Calculated properties

* tetragonal CaWO4, Se at the W position, 10% Se: DD-RSH-CAM+SOC calculated widest gap near the Fermi level 7.613 eV, calculated gap between filled and empty levels 7.613 eV
* InS [Pnnm], Hf at the In position, 1 in 16: hybrid DFT (HSE06) (remark: doubtful: it relaxed to a cell whose proportions differ from the given one's by over 8%) calculated widest gap near the Fermi level 1.398 eV, calculated gap between filled and empty levels 0.000 eV; vs measured: undoped InS (Pnnm): band gap = 1.9 eV (single crystal, 300 K, optical measurements)
* Mg2Cd3S5 [R3m]: DFT-PBEsol calculated widest gap near the Fermi level 1.584 eV, calculated gap between filled and empty levels 1.584 eV
* wolframite-type GaTaO4 [P2/c], Ca substituting for Ga, 1 in 4: hybrid DFT (HSE06) calculated widest gap near the Fermi level 4.407 eV, calculated gap between filled and empty levels 0.517 eV, net spin moment of the cell 1 μB, largest spin moment on one atom 0.274 μB; vs measured: undoped GaTaO4 (P2/c): band gap = 4.61 eV (powder, diffuse reflectance)
* SrCu2O2 [I41/amd], B substituting for Cu, 1 in 12: r²SCAN+D3(BJ) calculated widest gap near the Fermi level 1.454 eV, calculated gap between filled and empty levels 1.454 eV; vs measured: SrCu2O2 (I41/amd): band gap = 3.2 eV (p-type)
* Ca2Al2O5 [Ima2], Sb at the Ca position, 1 in 8: DD-RSH-CAM (remark: doubtful) calculated widest gap near the Fermi level 3.191 eV
* KP [P212121], Si substituting for P (6-fold site), 1 in 16: DD-r²SCANH calculated widest gap near the Fermi level 1.417 eV, calculated gap between filled and empty levels 1.417 eV, net spin moment of the cell 1 μB, largest spin moment on one atom 0.218 μB
* ZnPSeS2, neutral antisite Se on the P sublattice in a sheet, 30-atom cell: hybrid DFT (HSE06) (remark: doubtful: the cell, or its vacuum, may be too small for this result) calculated widest gap near the Fermi level 0.279 eV, calculated gap between filled and empty levels 0.000 eV
* MgMoN2 [P63/mmc], Lu at the Mg position, 1 in 8: hybrid DFT (HSE06) calculated widest gap near the Fermi level 0.863 eV, calculated gap between filled and empty levels 0.000 eV
* GeSi5 [C222], neutral missing Si atom (site 2 of 7), 48-atom cell: hybrid DFT (HSE06) calculated widest gap near the Fermi level 0.271 eV, calculated gap between filled and empty levels 0.000 eV
* I [C2], substitutional Te atom (site 3 of 4), 1 in 24: r²SCAN+D3(BJ) (remark: doubtful) calculated widest gap near the Fermi level 0.400 eV; vs measured: undoped I2 (orthorhombic): band gap = 1.3 eV (approximate value)
* CaRuO4 [I41/amd], Ir at the Ru position, 1 in 8: RS-DDH calculated widest gap near the Fermi level 2.208 eV, calculated gap between filled and empty levels 2.208 eV, net spin moment of the cell 1 μB, largest spin moment on one atom 0.910 μB
* Cd3HgSe2Te2 [Amm2], In at the Cd position (site 1 of 2), 8.33% In: hybrid DFT (HSE06) calculated widest gap near the Fermi level 0.598 eV, calculated gap between filled and empty levels 0.000 eV
* Cu2ZnSnS4 [I-42m], Au at the Cu position, 1 in 10: hybrid DFT (HSE06) calculated widest gap near the Fermi level 1.247 eV, calculated gap between filled and empty levels 1.247 eV
* ScAgSe2 [P-3m1], In at the Sc position, 1 in 9: PBE0 calculated widest gap near the Fermi level 1.717 eV, calculated gap between filled and empty levels 1.717 eV
* Pb7S4Se3 [Cm]: AK13 calculated widest gap near the Fermi level 1.562 eV, calculated gap between filled and empty levels 1.562 eV
* CsK2InCl6 [R3], Na at the K position (site 2 of 2), 1 in 6: hybrid DFT (HSE06) calculated widest gap near the Fermi level 5.122 eV, calculated gap between filled and empty levels 5.122 eV
* beta-InSe [P63/mmc], Sc substituting for In, 1 in 16: r²SCAN+rVV10 calculated widest gap near the Fermi level 0.901 eV, calculated gap between filled and empty levels 0.901 eV; vs measured: InSe (P63/mmc): band gap = 1.34 eV (as the energy of the lowest free exciton, at 17 K, by optical absorption, on a single crystal)
* FeAl3 [P42/mnm], Ru at the Fe position, 1 in 8: hybrid DFT (HSE06) calculated widest gap near the Fermi level 0.597 eV, calculated gap between filled and empty levels 0.597 eV
* chalcopyrite-type CuPN2, In at the Cu position, 12.5% In: PBE0 calculated widest gap near the Fermi level 1.700 eV, calculated gap between filled and empty levels 1.432 eV
* zinc blende BeSe [F-43m], Ge at the Se position, 1 in 27: PBEsol0 calculated widest gap near the Fermi level 1.181 eV, net spin moment of the cell 2 μB, largest spin moment on one atom 0.562 μB; vs measured: undoped BeSe (adamantine, F-43m): band gap = 4.3 eV (300 K)
* Mo2SSeTe2, Cl at the Se position in a sheet, 1 in 6: hybrid DFT (HSE06) calculated widest gap near the Fermi level 1.416 eV, calculated gap between filled and empty levels 0.000 eV
* In2Al3P3As2 [Imm2], Zn at the Al position (site 2 of 3), 1 in 15: DFT (r2SCAN) calculated widest gap near the Fermi level 1.645 eV, calculated gap between filled and empty levels 0.000 eV
* BeZnSe2 [Pmc21], neutral Se vacancy (site 2 of 2), 32-atom cell: hybrid DFT (HSE06) calculated widest gap near the Fermi level 2.794 eV, calculated gap between filled and empty levels 2.794 eV
* In5GaP3As3 [Pm], neutral missing In atom (site 4 of 5), 24-atom cell: hybrid DFT (HSE06) calculated widest gap near the Fermi level 0.720 eV, calculated gap between filled and empty levels 0.000 eV
* GeP, neutral antisite P on the Ge sublattice in a sheet, 48-atom cell: hybrid DFT (HSE06) calculated widest gap near the Fermi level 1.863 eV, calculated gap between filled and empty levels 0.000 eV
* MgAg2GeS4 [Pmn21], Pb at the Ag position, 12.5% Pb: DFT-PBEsol calculated widest gap near the Fermi level 0.909 eV, calculated gap between filled and empty levels 0.000 eV
* FeCr2O4 [Cmcm]: GW (G0W0 from r²SCAN) calculated widest gap near the Fermi level 1.642 eV, calculated gap between filled and empty levels 1.129 eV; vs measured: FeCr2O4 (Fddd): band gap = 2.5 eV (single crystal, 10 K, optical conductivity onset from reflectivity)
* NbBr2I2 [Immm], Se at the Br position, 1 in 12: HISS calculated widest gap near the Fermi level 1.918 eV, calculated gap between filled and empty levels 1.918 eV, net spin moment of the cell 1 μB, largest spin moment on one atom 0.701 μB
* Sb2SSeTe, Sn at the Sb position (site 4 of 6) in a sheet, 1 in 18: hybrid DFT (HSE06) (remark: doubtful: the cells may differ in a second way, such as a distortion that only some of them made, so their differences needn't come from the stated change) calculated widest gap near the Fermi level 0.503 eV
* MgO [Ibam], N at the O position (site 1 of 3), 1 in 24: TASK calculated widest gap near the Fermi level 3.423 eV, calculated gap between filled and empty levels 1.426 eV; vs measured: undoped MgO (cubic, Fm-3m): band gap = 7.5 eV
* tetragonal WO3 [P4/ncc], Cd at the W position, 1 in 8: DD-r²SCANH (remark: doubtful: the run may have ended in a false, metastable or unconverged electronic or spin state) calculated widest gap near the Fermi level 0.890 eV, calculated gap between filled and empty levels 0.000 eV, net spin moment of the cell 2 μB; vs measured: undoped WO3 (phase not stated): band gap = 2.7 eV (indirect, approximate)